Computed values

ZrHfN₂ (space group P6̄m2, #187), C_N, 25% C
functional: optB88-vdW
average DOS within approximately ±0.4 eV of the Fermi level: 0.258 states/eV per atom

CaK₂Br₄, (100) film, about 12 Å thick (on the ordered crystal's own axes), with I for the outermost Br
functional: HISS+SOC
ionization potential (IP): 6.68 eV

BiIr₂O₆ (space group P3̄1m, #162)
functional: DFT (PBEsol)
remark: not the ground state
magnetization M: 0.22 μB per atom

MgZrPd2 (space group P4/mmm), neutral Pd vacancy, 32-atom cell, from the pure elements
functional: r²SCAN-L
remark: doubtful: it includes the strain energy of another functional's geometry
formation energy E_f: 1.78 eV

Cs2CaH4 (space group I4/mmm), neutral Ca interstitial, 35-atom cell
functional: DFT (PBEsol)
remark: doubtful: the moment doesn't fit the electron count, so bands are partly filled on this k-mesh
total magnetization of the cell: 0.954 μB
maximum atom-resolved spin moment: 0.106 μB

γ-InSe (space group R3m), sheet, 2 layers
functional: rVV10
calculated bandgap energy: 0.72 eV
measured: InSe (R3m): band gap = 1.39 eV (nanostructure, 7 layers, 300 K, Photoluminescence)

Hf₂BN (1 0 0) surface (space group Cmcm, #63), 8.3 Å film
functional: mBEEF
remark: doubtful
average DOS within approximately ±0.2 eV of the Fermi level: 0.431 states/eV per atom

Na₂Cs₂SeTe (space group P4mm, #99)
functional: mBEEF
atomic volume: 37.5 Å^3/atom

GaSi₃C₃N (space group Pm, #6), V_Ga×, 32-atom cell, from the pure elements
functional: DFT (PBEsol)
remark: doubtful
formation energy E_f: 6.03 eV

Cu₂RhBa (space group R3m, #160), V_Rh×, 32-atom cell, from the pure elements
functional: r2SCAN meta-GGA
formation energy E_f: 0.88 eV

Ga₈Ag₃CuV₂Zr₂ (space group Fmm2, #42)
functional: r2SCAN meta-GGA
E_form: -0.15 eV per atom

CuAl5 (space group P-3m1), neutral Cu-on-Al antisite (site 3 of 3), 24-atom cell, Cu-rich
functional: r2SCAN meta-GGA
formation energy E_f: -0.09 eV

AgPd₁₄Sc (space group P4/mmm, #123), V_Pd× (site 1 of 5), 32-atom cell
functional: r2SCAN meta-GGA
mean radial shift ⟨Δr⟩ of the defect's first neighbours (negative if inward): -0.042 angstrom
displacement d_max of the most displaced host atom: 0.050 angstrom

SrBiO3, (11-20) film, about 12 Å thick (on the ordered crystal's own axes)
functional: HISS
ionization potential (IP): 5.86 eV

Hf₃PTe₃ (space group P2₁/m, #11)
functional: r2SCAN meta-GGA
atomic volume: 25.0 Å^3/atom

Bi₂STeI₂ (space group Pm, #6), sheet, 1 layer
functional: r²SCAN+D3(BJ)
E_form: -0.50 eV per atom

Sn₄Zn₃AgCa₂ (space group C222, #21), Ge_Sn (site 2 of 3), 1 in 12
functional: HSE06 hybrid DFT
average DOS within approximately ±0.4 eV of the Fermi level: 0.210 states/eV per atom

In₆ZrY₉ (space group P1, #1), far pair
functional: r²SCAN+SOC
remark: doubtful: it includes the strain energy of another functional's geometry
pair association energy (negative favors association): 0.654 eV

USrSe₂O₈ (space group P1̄, #2), V_O× (site 2 of 8), 24-atom cell
functional: DFT (PBEsol)
remark: doubtful
maximum atom-resolved spin moment: 1.146 μB

scheelite-type VScO₄ (0 0 1) surface, 13.2 Å film
functional: PET-MAD-S 1.6 (machine-learned potential)
surface energy: 0.64 J/m^2

Zn₃Pd (space group C2/m, #12), V_Zn× (site 3 of 3), 32-atom cell
functional: DFT (PBEsol)
average DOS within approximately ±0.4 eV of the Fermi level: 0.309 states/eV per atom

Al₅Cu₂AgCo₂ (space group Cm, #8), Cuᵢ×, 30-atom cell, from the pure elements
functional: DFT (PBEsol)
formation energy E_f: -0.13 eV

Pt₂La₂Si₃Ge (space group Amm2, #38)
functional: PET-OMat-S (machine-learned potential)
G_Hill: 53.72 GPa
Hill-averaged Young's modulus: 138.4 GPa
maximum zone-centre phonon frequency ω_max of the modelled cell: 330.0 cm-1
mixing energy relative to LaPtSi₂ and LaPtGe₂ in the Cmcm structure: -23.07 meV/atom
isotropic Poisson ratio (VRH): 0.288
longitudinal sound speed in the polycrystalline material: 4.607 km s⁻¹

TaNa₂CsSe₄ (space group I4̄2m, #121)
functional: DFT-LDA
calculated bandgap energy: 1.87 eV